| formula | space group | case | functional | remark | result | experimental value |
|---|---|---|---|---|---|---|
| Ba4HfN4 | P-1 | - | r²SCAN | - | volume 22.4 Å³ per atom | - |
| AuCa17Mo5O36Re | No. 1 | - | r²SCAN | - | density 4.21 g/cm³; energy above competing phases 35 meV/atom; cohesive energy 5.73 eV/atom | - |
| Au4BaPt(11-21) surface | No. 187 | - | r²SCAN | - | surface energy 0.89 J/m² | - |
| F16La16Ni7O24V | No. 1 | - | r2SCAN+U | - | shear modulus 45 GPa; Young's modulus 119 GPa | - |
| C2Hf3MgN2 | No. 166 | - | r²SCAN | - | formation energy -1.34 eV per atom | - |
| CoO12Rb2Te3 | No. 53 | neutral vacant O site (VO) | r2SCAN+U | - | change of the net moment by a vacancy 0.00 μB | - |
| La3N8Ta3 | No. 7 | - | HSE06 | - | computed least direct gap 0.54 eV; computed band gap with spin-orbit coupling 0.52 eV | - |
| MgBeAlF7 | P21/c | - | HSE06 | - | formation energy -3.58 eV per atom | - |
| N7Si4Y2 | No. 8 | - | r²SCAN | - | magnetic moment 0.00 μB per atom | - |
| Ni7Sn6Zr6(001) surface | No. 21 | - | r²SCAN | - | surface energy 1.87 J/m² | - |
| O12V5 | No. 14 | - | r2SCAN+U | - | energy of a vacancy of O in a face 1.34 eV | - |
| D022 vanadium trialuminide | - | - | r2SCAN+rVV10 | - | formation energy -0.33 eV per atom | formation enthalpy -111 kJ/mol (at 298 K, by calorimetry) |
| La6Rh5 | No. 38 | - | r²SCAN | - | density 7.87 g/cm³; energy above competing phases 43 meV/atom; cohesive energy 5.34 eV/atom; states at Fermi level 0.38 per eV per atom | - |
| WMn11P23N | P1 | - | r²SCAN | - | formation energy -0.35 eV per atom | - |
| Cd14SnTe16(111) surface | No. 111 | - | r2SCAN+rVV10 | may be polar | surface energy 0.44 J/m² | - |
| Ga2AlSe2S2 | P63/mmc | - | r2SCAN+rVV10 | - | volume 22.1 Å³ per atom | - |